Simulation summary

formula  symmetry  method  remark  highest zone-center phonon [cm⁻¹]  experiment
BaSrTi2O6  P4/mmm  r²SCANh  without LO-TO splitting  734  -
tetragonal ordered Ba0.8Sr0.2O  I4/m, no. 87  r²SCANh  without LO-TO splitting  314  -
orthorhombic Rb2VO3  Cmcm, no. 63  r²SCAN+U  without LO-TO splitting  833  -
K3B6O10Cl  R3m  r²SCANh  without LO-TO splitting  1452  -
tetragonal spinel LiZnNbO4  -  r²SCANh  without LO-TO splitting  828  highest zone-centre phonon = 816.1 cm⁻¹ (powder, Raman at room temperature)
ScInTe3  R3m  r²SCAN+rVV10  without LO-TO splitting  241  -
monoclinic Mg2Ge3O8  C2/m, no. 12  DFT (r2SCAN)  without LO-TO splitting  767  -
orthorhombic DyAgSe2  P212121, no. 19  r²SCANh  without LO-TO splitting  209  -
tetragonal Tl2CdGeTe4  I-42m, no. 121  hybrid DFT (HSE06)  without LO-TO splitting  228  -
tetragonal Zn2GeSiAs4  I-4, no. 82  hybrid DFT (HSE06)  without LO-TO splitting  394  -
orthorhombic SrAu2SiSe4  C2221, no. 20  r²SCAN+rVV10  without LO-TO splitting  408  -
rhombohedral BiGaO3  R3c, no. 161  r²SCANh  without LO-TO splitting  711  -